First-principles data

Compound  Functional  Polycrystalline shear modulus in the Voigt-Reuss-Hill approximation [GPa]  E$_{Hill}$ [GPa]  C$_{11}$ [GPa]  C$_{12}$ [GPa]  C$_{13}$ [GPa]  C$_{33}$ [GPa]  measured
rutile TiO$_{2}$  DFT-LDA  112.0  291.7  292.9  222.5  173.3  521.7  shear modulus = 112.4 GPa (rutile, 298 K, isotropic average), Young's modulus = 283 GPa (rutile, ceramic), C11 = 270.1 GPa (rutile), C12 = 176 GPa (rutile, single crystal, 293 K), C13 = 146 GPa (rutile, 298 K), C33 = 484 GPa (single crystal, 300 K)